DFT-LDA gives the (0001) facet of ilmenite LiNbO3 (film thickness 4.7 Å) a CBM depth below vacuum of 2.9 eV. In experiments on LiNbO3 (R3c), the electron affinity is 1.5 eV.
GGA-PBEsol gives a Fe substitutional on Pt in PtCuAl3 [P3m1] (+2% biaxial strain in the (0001) plane, 1/9 doping) a N(E) within ~0.4 eV of EF of 0.228 states/eV per atom.
PBE+D3(BJ) gives Hf2Ti2N4Br3Cl [Pm] a volume of 19 Å³ per atom.
r2SCAN meta-GGA gives the (110) facet of tetragonal MoGe2 (film thickness 11.8 Å) a WF of 4.3 eV.
PBE+D3(BJ) gives CdI2-type HfS2 an enthalpy of formation of -1.7 eV per atom.
PET-OMat-S+D3(BJ) (machine-learned potential) predicts that a neutral Te vacancy (next to 2 Bi and 1 In) in a sheet of Bi2InSbTe6 (20-atom cell, from the pure elements) has a formation energy E_f of 1.2 eV.
GGA-PBE gives zinc blende CdSe a volume of 30 Å³ per atom. As measured, CdSe (P63mc) has a volume of 28.05 Å³/atom (diffraction).
SevenNet-l3i5 (machine-learned potential) gives a Pb substitutional on In in Y2Sc2InN5 [R3m] (sublattice concentration 1/4) an energy of substitution of 1.9 eV.
GGA-PBE predicts that the (110) facet of cubic GaN (film thickness 4.8 Å) has a mean NN distance of 1.893 Å, a film thickness measured between the outermost atomic centers of 3.307 Å and a smallest interatomic separation of 1.864 Å.
GGA-PBEsol gives the (010) facet of Rh2Sn [Pnma] (film thickness 4.2 Å) a surface energy σ of 1.7 J m⁻².
GLLB-SC predicts that a 2D slab of CdI2-type PtO2 (4-layer-thick film) has an electron band mass of 1.10 m₀.
PBE0 gives Be substituting for Al (site 4 of 5) in Ga3Al5As4Sb4 [P3m1] (20% Be) a computed occupied-unoccupied gap of 0.000 eV.
SevenNet-l3i5+D3(BJ) (machine-learned potential) predicts that a neutral O-site vacancy (site 1 of 2) in HfZrSi2O8 [I-4m2] (vs. pure elements, 36 atoms/cell) has a formation energy E_f of 5.6 eV.
vdW-DF-C09 gives the (110) facet of ZB GaAs (film thickness 16.1 Å) a surface energy σ of 0.8 J m⁻². Experiment gives it a surface energy of 0.76 J/m² (single crystal, (110) face, double cantilever beam).
DFT-LDA predicts that the (001) surface of NaSbO2 [C2/c] (10.9 Å film) has a CBM depth below vacuum of 3.4 eV.
GGA-PBE predicts that the (100) facet of MnP [Pnma] (film thickness 5.2 Å) has a WF of 4.7 eV.
r2SCAN+D4 gives Bi2Te3 [R-3m] (remark: doubtful: it includes the strain energy of another functional's geometry) an enthalpy of formation of -0.3 eV per atom. Experiment gives it a formation enthalpy of -79.1 kJ/mol (at 298 K, by electromotive force measurements).
rSCAN gives the (10-10) facet of hexagonal-diamond Ge [P63/mmc] (slab thickness 6.9 Å, H-passivated) (remark: doubtful: it includes the strain energy of another functional's geometry) an excess energy per unit surface area vs. the bulk and free H2 molecules of 0.295 J m⁻².
RPBE predicts that the (111) facet of beta-Mg2Si (film thickness 11.0 Å) has a valence band maximum below the vacuum level of 3.2 eV.
DFT-LDA predicts that the (110) facet of zinc blende SiGe [F-43m] (slab thickness 11.9 Å, H-passivated) has a valence band maximum below the vacuum level of 4.3 eV.
PBE+SOC gives a (100)-oriented film of SrSnP (roughly 9 angstroms thick, using the ordered phase's crystallographic axes, outermost tin atoms replaced by cadmium) a WF of 3.3 eV.
HSE06@PBE gives the (100) facet of monoclinic InGaO3 (film thickness 19.4 Å) (remark: doubtful: differences from other cells or methods may come from unequal k-meshes, smearings or other settings) a computed lowest direct bandgap of 3.133 eV. In experiments on bulk InGaO3 (β-Ga2O3 type, C2/m), the band gap is 3.3 eV (approximate).
GGA-PBEsol gives KNaBi8O12I2 [Immm] (remark: doubtful) a mh* (harmonic average over directions) of 1.515 m₀.
rev-vdW-DF2 predicts that a 2D slab of ReSTe [R3m] (4-layer-thick film) (remark: doubtful) has a WF of 4.6 eV.